First-principles data

crystal  space group  case  experiment  functional  remark  net spin moment [Bohr magnetons per atom]
O'3-NiNaO2  -  +1.5% biaxial strain in (001), no Poisson relaxation  -  r2SCAN  -  0.25
LaRuMnSi2  I-4m2  -  -  PBEsol  -  0.50
PdFeSe4  C2/m, monoclinic  spin spiral, turn angle 120°  -  rev-vdW-DF2  -  0.00
CsCrSb2S7  C2  spins up-up-down  -  TASK  -  0.09
CrNiF5  C2/c, monoclinic  -  -  HSE06  -  0.71
Cs3RbRhO4  Cm  +5.4% shear strain between [010] and [100]  -  r2SCAN  -  0.33
CoFePd2  Imm2, orthorhombic  keeping the Mn2FeCo lattice  -  LDA  -  0.96
SnVW2S8  Imm2, orthorhombic  under biaxial strain of -1.5% in the (010) plane  -  r²SCAN+rVV10  -  0.11
UAsSe  P4/nmm  -  saturation moment per atom 0.43 μB (4.2 K, spontaneous moment from easy-axis magnetisation)  PBEsol+SOC  -  0.57
L12 Fe3Ga  Pm-3m  spins 120° order  -  PBEsol  -  0.00
TiVCrN3  P3m1, trigonal  -  -  PBEsol+SOC  not the ground state  0.37
FeCr2S4  Fd-3m  +1% uniaxial strain along [001], other dimensions held  FeCr2S4 (Fd-3m): net moment 0.269 μB/atom (at 4.2 K, by magnetometry, on a single crystal)  PBEsol  -  0.29